Calculated properties

CaBi (P63/mmc), +1.6% biaxial strain in the (0001) plane, other dimensions held | HSE06 (remark: doubtful) | energy difference ΔE with respect to the unstrained lattice 4.841 meV atom⁻¹
CaCl3Cs (P4/mbm, #127) | r2SCAN | average high-frequency dielectric constant 2.627 | static refractive index n(0) averaged over directions 1.621 | ne − no 0.001 [experimental value: CaCl3Cs (Pm-3m): refractive index = 1.603 (at 589 nm)]
MnTeF (P3m1) | LDA (remark: not the ground state) | K0 52 GPa
GeSe (R-3m, #166) | r²SCAN+rVV10 | D_calc 5.306 g cm⁻³ | mean nearest-neighbor separation 2.547 Å | cell length a 3.757 Å | lattice constant c 23.28 Å | mean distance d_avg of the 3 nearest atoms from the Se site 2.547 Å [experimental value: GeSe (orthorhombic, Pnma): density = 5.52 g/cm³]
Ta2NbRuN4 (Pmm2) | HSE06 | theoretical bandgap 0.0 eV
CoGaNi2 (P4/mmm, #123), -1% uniaxial deformation along [001] | OFR2 | density of states N(E) averaged over approximately EF ± 0.2 eV 0.819 states/eV per atom | average vF 2.201 10⁵ m/s | near-EF spin polarization -73.93 % | maximum local spin moment 1.548 Bohr magnetons | energy difference ΔE with respect to the unstrained lattice 0.193 meV atom⁻¹ | σ (uniaxial, tension positive) -1.068 GPa
AlGa5N4Sb2 (Pmm2, #25) | r2SCAN (remark: without LO-TO splitting) | maximum zone-center phonon frequency (no LO-TO splitting) 694 1/cm
CoCuPt (P4/nmm, #129) | r²SCAN-L | density of states N(E) averaged over approximately EF ± 0.2 eV 0.761 states/eV per atom | near-EF spin polarization -54.07 % | maximum local spin moment 1.894 Bohr magnetons
Nb4InC2O (P-6m2) | r²SCAN-L | cell volume per atom 14 Å³ per atom
Ta4Ti3 (P6/mmm, #191) | SevenNet-l3i5 (machine-learned potential) | ΔHf 0.0 eV/atom
La2PdNiSb2 (P-6m2) | r2SCAN | c-axis resistivity scaling figure of merit (ρ0λ) 210.2 10⁻¹⁶ Ω m²
BiMg2SbSr (P3m1, #156) | r2SCAN | conduction-band effective mass 0.31 m₀
Br6In2KLa (R3, #146) | PBEsol | elastic stiffness coefficient c33 11.28 GPa | elastic stiffness coefficient c44 4.15 GPa | Voigt-Reuss-Hill Poisson ratio ν_VRH 0.398 | longitudinal sound velocity vl (polycrystalline) 2.080 km s⁻¹ | polycrystalline shear wave velocity 0.856 km s⁻¹ | elastic Debye temperature θD 85.39 K
Bi2O6W (Aea2, #41), at 2 GPa | PBEsol | cell volume per atom 13 Å³ per atom [experimental value: Bi2O6W (Pca21) at ambient pressure: volume = 13.55 Å³/atom (diffraction)]
Cl6Li2Zr (R-3, #148) | HSE06+D3 | D_calc 2.522 g cm⁻³ | mean nearest-neighbor separation 2.488 Å | cell length a 6.346 Å | lattice constant c 18.00 Å | mean distance d_avg of the 6 nearest atoms from the Zr site 2.467 Å [experimental value: Cl6Li2Zr (phase not stated): density = 2.5 g/cm³ (298 K)]
GeNb2Sb2Si (P-4m2, #115) | HSE06 | theoretical bandgap 0.0 eV